{"formula": "BaCaSn2O6", "sg": "P4/mmm", "xc": "DFT-LDA", "remark": "doubtful: it includes the strain energy of another functional's geometry", "formation enthalpy [eV/atom]": -2.5}
{"formula": "RuNi4Si10", "sg": "R-3m", "xc": "SevenNet-0 (machine-learned potential)", "lowest Γ-point phonon frequency excluding acoustic modes (imaginary reported as negative) [cm⁻¹]": 33.64}
{"formula": "bct indium metal", "lab value": "volume 26.02 Å³/atom (diffraction)", "xc": "SevenNet-0 (machine-learned potential)", "remark": "doubtful", "atomic volume [Å3/atom]": 28}
{"formula": "SnReS2Se2", "sg": "P3m1", "xc": "rev-vdW-DF2", "ρ [g/cc]": 6.583, "average nearest-neighbor distance ⟨dNN⟩ [Å]": 2.539, "lattice parameter a [Å]": 3.611, "lattice constant c [Å]": 11.77, "average distance from the Re site to its 6 nearest neighbors [Å]": 2.496}
{"formula": "TaSnPt2Te8", "sg": "P2/m", "case": "+1.5% biaxial (001) strain at constant perpendicular cell length", "xc": "r²SCAN+D3(BJ)", "average nearest-neighbor distance ⟨dNN⟩ [Å]": 2.760, "shortest Sn nearest-neighbour distance [Å]": 2.952, "distance from Sn to its farthest first-shell neighbor [Å]": 2.982}
{"formula": "In6GeS", "sg": "P-6m2", "case": "at 2 GPa", "xc": "DFT (PBE)", "lattice parameter a [Å]": 4.827, "lattice constant c [Å]": 11.83, "ρ [g/cc]": 5.520, "average nearest-neighbor distance ⟨dNN⟩ [Å]": 2.716, "shortest Ge nearest-neighbour distance [Å]": 2.740, "distance from Ge to its farthest first-shell neighbor [Å]": 2.787}
{"formula": "titanium monoarsenide (TiAs)", "sg": "Fm-3m", "case": "-4.5% biaxial (001) strain at constant perpendicular cell length", "xc": "DFT (PBE)", "lowest Γ-point phonon frequency excluding acoustic modes (imaginary reported as negative) [cm⁻¹]": 248.7}
{"formula": "CsCl-type ruthenium monoaluminide", "case": "-4.5% axial strain in the [001] direction", "xc": "DFT (PBE)", "electronic density of states near the Fermi level (within about 0.2 eV) [states/eV per atom]": 0.758, "Fermi velocity averaged over the Fermi surface [10⁵ m/s]": 5.678, "E_strained − E_unstrained [meV/atom]": 21.38, "applied uniaxial stress (σ > 0 for tension) [GPa]": -11.74}
{"formula": "wurtzite aluminium nitride", "case": "-1.6% axial strain in the [11-20] direction", "lab value": "unstrained AlN (P63mc): electronic permittivity 4.6", "xc": "DFT (PBEsol)", "lowest Γ-point phonon frequency excluding acoustic modes (imaginary reported as negative) [cm⁻¹]": 230.2, "mean high-frequency relative permittivity": 4.553}
{"formula": "GaAlAs2", "sg": "P3m1", "xc": "SevenNet-0+D3(BJ) (machine-learned potential)", "atomic volume [Å3/atom]": 23}
{"formula": "MgNiTi4O8", "sg": "F-43m", "xc": "DFT (PBEsol)", "atomic volume [Å3/atom]": 11}
{"formula": "InGaPAs", "sg": "R3m", "case": "-2.4% biaxial strain parallel to (0001)", "xc": "GFN1-xTB (tight binding)", "lowest Γ-point phonon frequency excluding acoustic modes (imaginary reported as negative) [cm⁻¹]": 30.69}
{"formula": "SrBi2TiO6", "sg": "R32", "xc": "DFT (PBEsol)", "hole effective mass (harmonic mean over directions) [m_0]": 0.566}
{"formula": "GaB3P4", "sg": "Cm", "xc": "r2SCAN meta-GGA", "average distance from the B site to its 4 nearest neighbors [Å]": 2.014}
{"formula": "Ge2N2O", "sg": "Cmc21", "case": "-1% biaxial strain parallel to (100)", "xc": "DFT (PBE)", "effective mass of electrons [m_0]": 0.32}
{"formula": "yttrium sesquioxide (Y2O3)", "sg": "P6/mmm", "lab value": "Y2O3 (Ia-3): highest zone-centre phonon 592 cm⁻¹ (powder, Raman)", "xc": "DFT (PBE)", "remark": "without LO-TO splitting", "maximum zone-center phonon frequency (no LO-TO splitting) [cm⁻¹]": 629}